Computed values

| Formula | Symmetry | System | experiment | Method | Calculated energy gap [eV] |
|---|---|---|---|---|---|
| BeHCl | P21/c | - | - | hybrid DFT (HSE06) | 6.79 |
| KTlO | C2/m | - | - | hybrid DFT (HSE06) | 1.84 |
| scheelite-type sodium rhenate(VII) | - | - | - | hybrid DFT (HSE06) | 5.04 |
| LiAlTe2 | Pna21 | - | - | DFT (r2SCAN) | 2.80 |
| triclinic BaAl2SiS6 | P1 | - | - | r2SCAN+rVV10 | 3.13 |
| K2Li2GeS4 | P2/c | - | - | hybrid DFT (HSE06) | 3.93 |
| monoclinic Pb3H2S3Br2 | Cm | - | - | hybrid DFT (HSE06) | 1.51 |
| SrU2O6 | P3112 | no spin | - | DFT (r2SCAN) | 0.00 |
| PdPtI4 | C2/c | - | - | hybrid DFT (HSE06) | 1.58 |
| monoclinic Mn3O2(SO4)2 | P21/c | - | - | DFT (r2SCAN) | 0.10 |
| monoclinic Cr4O5(OH)3 | Pm | - | - | r2SCAN+U | 0.00 |
| tetragonal Tl2MgSnTe4 (thallium magnesium tin telluride) | I-42m | - | - | hybrid DFT (HSE06) | 1.12 |
| orthorhombic aluminum chloride oxide | Pca21 | - | - | HSE06+D3 | 5.69 |
| cubic LiCaP (lithium calcium phosphide) | F-43m | - | - | DFT (r2SCAN) | 1.46 |
| tetragonal Tl2HgSnS4 (thallium mercury tin sulfide) | I-42m | - | - | DD-RSH-CAM with spin-orbit coupling | 1.43 |
| monoclinic Rb2PaTaSe6 (rubidium protactinium tantalum selenide) | P21/c | - | - | hybrid DFT (HSE06) | 1.90 |
| orthorhombic LaAg intermetallic | Pnma | - | LaAg (Pm-3m): band gap = 0 eV (a metal, no gap) | DFT (r2SCAN) | 0.00 |
| tetragonal CdZnS2 (cadmium zinc sulfide) | I-42d | - | - | r2SCAN+rVV10 | 1.96 |
| rhombohedral yttrium oxide chloride | R-3m | - | - | QSGW | 7.99 |
| triclinic NaAg2F6 (sodium silver fluoride) | P1 | - | - | hybrid DFT (HSE06) | 1.26 |
| Na8Fe3S8 | C2 | - | - | DFT (r2SCAN) | 1.08 |
| monoclinic LaLu3S6 (lanthanum lutetium sulfide) | P21/m | - | - | hybrid DFT (HSE06) | 1.78 |
| 1T-hafnium(IV) selenide | P-3m1 | - | band gap = 1.0 eV (295 K, scanning tunnelling spectroscopy) | hybrid DFT (HSE06) | 1.16 |
| monoclinic W9O24Cl5 | P2 | - | - | DFT (r2SCAN) | 0.65 |